First-principles data

| formula | symmetry | theory | volume [A^3/atom] | experiment |
|---|---|---|---|---|
| TcCrPbO6 | P312, trigonal | DFT (r2SCAN) | 13.1 | - |
| C10H12N2O7 | P1, triclinic | r²SCAN+rVV10 | 8.7 | volume = 9.33 Å³/atom (298 K, diffraction) |
| Pd6TaSc | P4/mmm, tetragonal | DFT (r2SCAN) | 15.4 | - |
| SrZn2Ga6 | P4/mmm | DFT (r2SCAN) | 19.5 | - |
| HfAu2Br6 | C2/c, monoclinic | r²SCAN+rVV10 | 30.6 | - |
| CePu3I8 | C2/m | r²SCAN+rVV10 | 40.8 | - |
| Ga4Pt3MgBa2 | P-4m2, tetragonal | DFT (r2SCAN) | 21.8 | - |
| Co2NiO6 | Cmce, orthorhombic | r²SCAN+U+rVV10 | 9.9 | - |